Within HSE06, WO3 (space group Pbcm) is found to have a V/N of 13.9 Å³/atom. As measured, WO3 (P21/c) has a volume of 13.24 Å³/atom (diffraction).
Sr8Ru15Sb16 (space group P-4m2) was studied in SCAN, where its V/N equals 22.7 Å³/atom.
SrHgCd2GeS6 (space group Cc, monoclinic) was studied in HSE06, where its V/N equals 26.1 Å³/atom.
LiMg2AlTeSe2S (space group R-3m) was studied in r2SCAN, where its V/N equals 22.9 Å³/atom.
NiCrTe4 (space group C2/m, monoclinic) was studied in r2SCAN+rVV10, where its V/N equals 24.8 Å³/atom.
Within r2SCAN+U, CuTa16Mo7O48 (space group P1, triclinic) is found to have a V/N of 11.9 Å³/atom.
NiMnAl2O6 (space group R3) was studied in r2SCAN+U, where its V/N equals 9.0 Å³/atom.
Fe6Ni7Al14 (space group R-3, rhombohedral) was studied in r2SCAN, where its V/N equals 12.1 Å³/atom.
Within r2SCAN+rVV10, HfPo2 (space group P-3m1, trigonal) is found to have a V/N of 33.1 Å³/atom.
Ta2S (space group P2/c) was studied in r2SCAN, where its V/N equals 17.5 Å³/atom. As measured, Ta2S (Pbcm) has a volume of 17.35 Å³/atom (diffraction).
Within r2SCAN, Li8ZnBe7O12 (space group P1, triclinic) is found to have a V/N of 7.9 Å³/atom.
K3SiS3 (space group C2/m, monoclinic) was studied in HSE06, where its V/N equals 27.9 Å³/atom.
Pd2CuAl3 (space group P-3m1, trigonal) was studied in r2SCAN, where its V/N equals 13.8 Å³/atom.
2H-NbTe2 (space group P63/mmc) was studied in rev-vdW-DF2, where its V/N equals 26.2 Å³/atom. Experimentally, NbTe2 (C2/m) has a volume of 26.20 Å³/atom (diffraction).
Within r2SCAN+U, Ba6VMo5O24 (space group P-1) is found to have a V/N of 16.7 Å³/atom.
WSbAsSe2 (space group Pca21) was studied in HSE06+D3, where its V/N equals 21.8 Å³/atom.
Pd7B4 (space group C2/c) was studied in r2SCAN, where its V/N equals 12.3 Å³/atom.
Er4Os7Ge6 (space group Im-3m, cubic) was studied in r2SCAN, where its V/N equals 16.7 Å³/atom.
YOs3Be2Al6 (space group P6/mmm, hexagonal) was studied in r2SCAN, where its V/N equals 14.5 Å³/atom.
Co21PdAl17Te2 (space group I4mm, tetragonal) was studied in r2SCAN, where its V/N equals 12.3 Å³/atom.
Within optB86b-vdW, hexagonal delafossite YCuO2 is found to have a V/N of 15.3 Å³/atom.
Within r2SCAN, MgCdO2 (space group R-3m, rhombohedral) is found to have a V/N of 11.2 Å³/atom.
Within r2SCAN, Ti2ZnO (space group P63/mmc) is found to have a V/N of 12.8 Å³/atom.
Cd15Be4InS20 (space group P1) was studied in r2SCANh, where its V/N equals 22.7 Å³/atom.
NiGa4N5 (space group P-4m2) was studied in r2SCAN, where its V/N equals 11.1 Å³/atom.
Within HSE06, Rh2PdIn2S2 (space group C2/m, monoclinic) is found to have a V/N of 18.1 Å³/atom.
Within r2SCAN+rVV10, Ta2CS2 (tantalum carbosulfide) (space group P321, trigonal) is found to have a V/N of 16.3 Å³/atom.
Ti2PTe2 (space group P6_3/mmc, hexagonal) was studied in r2SCAN+rVV10, where its V/N equals 22.2 Å³/atom.
Ca2LaGeS4Cl3 (space group Cmc21) was studied in r2SCAN, where its V/N equals 23.6 Å³/atom.
Ti2SbTe2 (space group P6_3/mmc, hexagonal) was studied in r2SCAN, where its V/N equals 26.0 Å³/atom.
Sr3N2H4 (space group C2/m) was studied in r2SCAN, where its V/N equals 14.7 Å³/atom.
Ni37MnO38 (space group R-3) was studied in r2SCAN+U, where its V/N equals 9.2 Å³/atom.